Computed values

Task: estimate the PBE result for a sheet of GeSnSe4.
Answer: electron affinity χ 5.6 eV

Task: estimate the PBEsol result for Cu2NF [P-4m2].
Answer: DOS within ~0.2 eV of EF 0.321 states/eV per atom and Fermi-surface average of vF 3.550 10⁵ m/s

Task: estimate the PBE result for tetragonal CsInNb2O7 (cesium indium niobium oxide) [P4/mmm] (remark: doubtful: it includes the strain energy of another functional's geometry).
Answer: E_form -2.1 eV per atom

Task: estimate the GFN1-xTB (tight binding) result for Be4Se3S [P-43m] (-3% biaxial strain in the (111) plane) (remark: without LO-TO splitting).
Answer: highest Γ-point phonon frequency 678 1/cm

Q: What does revPBE give for cubic MgCr4O8 (magnesium chromium oxide) [F-43m]?
A: The magnetic moment is 0.8 μ_B/atom.

Q: What does BLYP give for rhombohedral SrBi2TiO6 (strontium bismuth titanium oxide) [R32]?
A: The orientationally averaged effective hole mass (harmonic average) is 0.643 mₑ.

Task: estimate the PET-OMat-S (machine-learned potential) result for orthorhombic Ru7Ni3 intermetallic [Amm2] (-1.6% biaxial strain in the (100) plane).
Answer: energy difference ΔE with respect to the unstrained lattice 11.84 meV atom⁻¹ and average in-plane stress (tensile positive) -9.564 GPa

Q: What does LDA give for a sheet of Zr2SnPtSe8 (+1.6% uniaxial strain along a shortest lattice vector)?
A: The ionisation energy is 5.7 eV.

Q: What does PBE give for rock-salt YSb?
A: The atomic volume is 30 Å3/atom.
Experimentally, YSb (Fm-3m) has a volume of 29.28 Å³/atom (diffraction).

Q: What does HSE06@PBE give for K2GeAs2 [Ibam]?
A: The calculated bandgap energy is 1.5 eV.

Task: estimate the HSE06@PBE result for tetragonal LiSbHf2O6 [I-42m] (at 8 GPa).
Answer: calculated bandgap energy 2.7 eV

Q: What does PBEsol give for a freestanding sheet of VReS4 (vanadium rhenium sulfide)?
A: The electron affinity χ is 4.4 eV.